Task: estimate the PW91 result for tetragonal N$_3$Nb$_4$ (+3% biaxial strain parallel to (001), zero out-of-plane strain).
Answer: near-Fermi-level density of states (DOS, window half-width ≈ 0.2 eV) 0.437 states/eV per atom

Q: What does PBE give for a 2D sheet of NbSe$_2$?
A: The near-Fermi-level density of states (DOS, window half-width ≈ 0.2 eV) is 0.908 states/eV per atom and the average in-plane Young's modulus Y$_{2D}$ is 77.50 N/m.

Task: estimate the r2SCAN result for a 2D sheet of Ga$_4$SSe$_3$ (remark: doubtful).
Answer: IP 6.09 eV

Task: estimate the GLLB-SC result for BaIPPb (space group Pmm2).
Answer: calculated band gap 0.91 eV

Q: What does PBEsol give for Zr3GeSi2N8 (space group Pm) (remark: doubtful)?
A: The hole eff. mass (directional harmonic avg.) is 1.386 m_0.

Q: What does r2SCAN give for Sr2NiTeO6 (space group I4/m) (remark: not the ground state)?
A: The largest local magnetic moment (spin contribution) is 1.651 μB.

Task: estimate the PBEsol result for AgCdO$_4$P (space group Cmcm) ((001) plane strained biaxially by -0.5%).
Answer: maximum first-shell bond length around phosphorus 1.575 Å and (001) out-of-plane strain 0.529 %

Q: What does PBEsol give for CdO$_6$Pr$_2$Ti (space group Fm$\bar{3}$m)?
A: The atomic volume is 12.9 A^3/atom.

Q: What does PBE give for wurtzite AlSb ((11$\bar{2}$0) plane strained biaxially by +0.5%)?
A: The atomic volume is 30.5 A^3/atom.
Experimentally, unstrained AlSb (F-43m) has a volume of 28.86 Å³/atom (diffraction).

Q: What does rev-vdW-DF2 give for Pb$_2$SeTe (space group Pmn2$_1$)?
A: The calculated min. direct gap is 0.475 eV.
In experiments on PbSe0.5Te0.5 (alloy, Fm-3m), the band gap is 0.3 eV (300 K, optical gap).

Task: estimate the PBE+D3 result for 21R-SiC (space group R3m) (+0.5% biaxial strain in the (11-20) plane).
Answer: atomic volume 10.6 A^3/atom
Experiment gives unstrained SiC (P3m1) a volume of 10.34 Å³/atom (diffraction).

Task: estimate the r2SCAN result for CdCuGaO$_3$ (space group P3m1) (external pressure of 4 GPa).
Answer: a-axis lattice constant 3.040 Å, lattice parameter c 8.138 Å, mass per unit volume 7.488 g/cm³, mean distance to the closest neighbouring atom 2.088 Å, shortest bond length from O to its first coordination sphere 1.991 Å and maximum first-shell bond length around oxygen 2.273 Å

Q: What does PET-OMat-S (machine-learned potential) give for GeP$_4$Si$_2$ (space group P2$_1$/m)?
A: The E$_{form}$ is 0.13 eV per atom.

Task: estimate the PBEsol result for AlGa (space group P4/mmm) (external pressure of 4 GPa).
Answer: mean Fermi speed 14.79 10⁵ m/s

Task: estimate the PET-MAD-S 1.6 (machine-learned potential) result for As$_3$InW (space group R$\bar{3}$c).
Answer: atomic volume 21.9 A^3/atom

Task: estimate the RPBE result for WO3 (space group Pbca) (remark: doubtful: it includes the strain energy of another functional's geometry).
Answer: E$_{form}$ -2.02 eV per atom
In experiments on WO3 (yellow, P21/c), the formation enthalpy is -840 kJ/mol (298 K).